DFT results

Task: estimate the PBEsol result for Co$_{2}$Mn$_{3}$ (#15).
Answer: elastic Debye temperature 649.0 K

Q: What does r2SCAN+D3(BJ) give for AsSeBr (P3m1)?
A: The mean electron effective mass is 0.44 m_e.

Q: What does HSE06 give for MoPt2Se3Te3 (P3m1) (remark: doubtful: it includes the strain energy of another functional's geometry)?
A: The formation energy is -0.31 eV/atom.

Task: estimate the SevenNet-l3i5 (machine-learned potential) result for FePd4In5 (P4/mmm) (remark: without LO-TO splitting).
Answer: highest zone-center phonon frequency 154 cm-1

Q: What does r2SCAN+D3(BJ) give for C$_{8}$H$_{9}$NSe (#2) (at 1.5 GPa)?
A: The volume is 9.2 Å³/atom.

Task: estimate the TM result for CrV$_{2}$P$_{6}$ (#191).
Answer: formation energy 0.20 eV/atom

Q: What does N12 give for ZrAgZn2 (Fm-3m) (remark: without LO-TO splitting)?
A: The highest zone-center phonon frequency is 211 cm-1.

Q: What does r2SCAN give for Ba2Al2O5 (P4/mmm) (at 10 GPa) (remark: doubtful)?
A: The hole mass (harmonic mean over directions) is 1.006 m_e.

Task: estimate the rVV10 result for C$_{34}$H$_{28}$N$_{4}$ (#12) (at 6 GPa).
Answer: computed smallest direct gap 0.906 eV

Task: estimate the MACE-MPA-0 (machine-learned potential) result for SnCs$_{2}$Cl$_{3}$Br (#107).
Answer: volume 40.9 Å³/atom

Q: What does PBEsol give for Hf3IrCu2Al3 (P-62m) (at 12 GPa)?
A: The computed band gap is 0.00 eV.

Q: What does r2SCAN give for Pt$_{2}$YGe$_{2}$ (#139)?
A: The density of states within about 0.2 eV of the Fermi level is 0.482 states/eV per atom.

Task: estimate the PET-OMAD-S (machine-learned potential) result for SnZnGePAs (#1) (+2% (001) biaxial strain, out-of-plane dimension fixed).
Answer: energy relative to the unstrained cell 7.094 meV/atom and mean in-plane stress, positive in tension 2.530 GPa

Q: What does r2SCAN give for Ta$_{3}$Ge (#82)?
A: The volume is 17.3 Å³/atom.

Task: estimate the TASK result for CdI2-type titanium ditelluride (uniaxial strain ε = -0.5% along [11-20]).
Answer: density of states within about 0.2 eV of the Fermi level 0.362 states/eV per atom and mean Fermi velocity 3.978 10⁵ m/s

Task: estimate the PET-OMat-S (machine-learned potential) result for ZrPd5Ga (P4/mmm).
Answer: elastic constant C44 75.42 GPa, Poisson's ratio (Hill average) 0.317, longitudinal speed of sound in a polycrystal 4.794 km/s, transverse speed of sound in a polycrystal 2.483 km/s and elastic Debye temperature 325.0 K

Q: What does PBEsol+DMFT give for MoZrV2Se8 (P2/m) (at 1 GPa)?
A: The largest lasting moment of a d shell in the paramagnet is 0.811 μB, the largest instantaneous moment of a d shell is 1.981 μB and the mass enhancement of the quasiparticles is 1.578.

Task: estimate the MACE-MPA-0 (machine-learned potential) result for Mg3Hg2ZnTe6 (Cm) (remark: without LO-TO splitting).
Answer: highest zone-center phonon frequency 246 cm-1

Q: What does N12 give for Ga$_{2}$BaB$_{2}$O$_{7}$ (#155)?
A: The mean electron effective mass is 0.62 m_e.

Task: estimate the r2SCAN result for Sr3ZnO4 (Pm-3m).
Answer: hole mass (harmonic mean over directions) 0.869 m_e

Task: estimate the HSE06 result for Cd$_{2}$Ag$_{4}$SiGeSe$_{4}$Te$_{4}$ (#5).
Answer: formation energy -0.36 eV/atom

Task: estimate the vdW-DF3-opt1 result for IrCo4Al5 (P4/mmm).
Answer: density of states within about 0.2 eV of the Fermi level 0.449 states/eV per atom

Q: What does HSE06 give for Pt$_{3}$HgMgSi (#160)?
A: The density of states within about 0.2 eV of the Fermi level is 0.138 states/eV per atom.

Task: estimate the mBJ result for AlGaO3 (R3c).
Answer: computed band gap 5.95 eV
Experimentally, AlGaO3 (alloy, R-3c) has a band gap of 6.45 eV (film, XPS energy-loss onset).